Calculated properties

Crystal, Space group, System, Theory, Remark, Result, experimental value
Ru-Co-Ni-Al compound Ru2CoNiAl4, "R-3m, no. 166", -, DFT (PBE), -, length of lattice vector a 4.158 angstrom; c-axis lattice parameter 20.35 angstrom, -
Ba2TiPbO6 (barium titanium lead oxide), "Fm-3m, no. 225", -, DFT (PBEsol), -, length of lattice vector a 8.256 angstrom, -
R8 germanium, -, -, DFT (PBEsol), -, length of lattice vector a 9.865 angstrom; c-axis lattice parameter 5.859 angstrom; crystallographic density D_x 5.862 g/cm³; mean nearest-neighbour distance 2.484 angstrom; d_min (non-H atoms only) 2.484 angstrom, "Ge (α, Fd-3m): density = 5.32 g/cm³"
AgAuSSe, "R3m, no. 160", -, DFT-LDA, -, length of lattice vector a 3.981 angstrom; c-axis lattice parameter 19.76 angstrom; crystallographic density D_x 7.641 g/cm³; mean nearest-neighbour distance 2.397 angstrom; shortest interatomic distance 2.337 angstrom, -
Suzuki-type Na6MnCl8, -, -, DFT (PBEsol), -, length of lattice vector a 11.15 angstrom, "a = 11.227 Å (Mg6MnO8 type, powder, 300 K, X-ray and neutron diffraction)"
RbCuO, I4/mmm, "N substituting for O, 25% N", DFT (PBEsol), -, length of lattice vector a 9.459 angstrom; c-axis lattice parameter 5.801 angstrom; average distance from the dopant site to its 2 nearest neighbors 1.784 angstrom; relative variation of the volume per atom 2.282 %, -
In6PAs3Sb2, "P3m1, no. 156", -, DFT (PBE), -, length of lattice vector a 4.438 angstrom; c-axis lattice parameter 21.82 angstrom, -
1T-PtSe2, P-3m1, "Sb substituting for Se, 1 in 18", PBE+D3(BJ), -, length of lattice vector a 3.785 angstrom; c-axis lattice parameter 4.852 angstrom; average distance from the dopant site to its 3 nearest neighbors 2.647 angstrom; relative variation of the volume per atom 1.267 %, -
nickel gallium sulfide, -, "In-on-Ga substitution in a sheet, 1 in every 8 substituted", DFT (PBE), not the ground state, length of lattice vector a 3.684 angstrom; thickness d from the bottommost to the topmost atom 9.032 angstrom; average distance from the dopant site to its 4 nearest neighbors 2.470 angstrom; areal strain based on area per atom 1.169 %, -
R-Nb2O5, C2/m, -, DFT (PBEsol), -, "length of lattice vector a 12.79 angstrom; lattice parameter b 3.809 angstrom; c-axis lattice parameter 3.971 angstrom; crystallographic density D_x 4.562 g/cm³; mean nearest-neighbour distance 1.842 angstrom; ∠(a, c) of the conventional cell 90.74 degrees", Nb2O5 (phase not stated): density = 4.55 g/cm³
WReO6 (tungsten rhenium oxide), "Fm-3m, no. 225", "Nb-on-W substitution, 1 in every 4 substituted", r2SCAN meta-GGA, -, length of lattice vector a 7.594 angstrom; average distance from the dopant site to its 6 nearest neighbors 1.953 angstrom; relative variation of the volume per atom 0.872 %, -
tetrataenite (NiFe), -, -, DFT (PBEsol), -, length of lattice vector a 2.467 angstrom; c-axis lattice parameter 3.535 angstrom, "a = 2.533, c = 3.582 Å (diffraction)"
Li2TiF6, P42/mnm, -, DFT (PBEsol), -, length of lattice vector a 4.634 angstrom; c-axis lattice parameter 8.902 angstrom; crystallographic density D_x 3.053 g/cm³; mean nearest-neighbour distance 1.901 angstrom; shortest interatomic distance 1.869 angstrom, a = 4.63 Å (trirutile)
Hf2Zr2CN2, "R3m, no. 160", -, DFT (PBEsol), -, length of lattice vector a 3.217 angstrom; c-axis lattice parameter 31.75 angstrom, -
epsilon-Ag3Sn, "Pmmn, no. 59", -, r2SCAN meta-GGA, -, length of lattice vector a 4.844 angstrom; lattice parameter b 6.006 angstrom; c-axis lattice parameter 5.182 angstrom; crystallographic density D_x 9.743 g/cm³; mean nearest-neighbour distance 2.954 angstrom; shortest interatomic distance 2.949 angstrom, "a = 2.99, c = 4.81 Å (on the paper's own axes), density = 9.83 g/cm³ (aged filings)"
double perovskite Ba2ZnMoO6, -, -, DFT (PBE), -, length of lattice vector a 8.193 angstrom; crystallographic density D_x 6.425 g/cm³; mean nearest-neighbour distance 2.153 angstrom; shortest interatomic distance 1.939 angstrom, a = 8.103 Å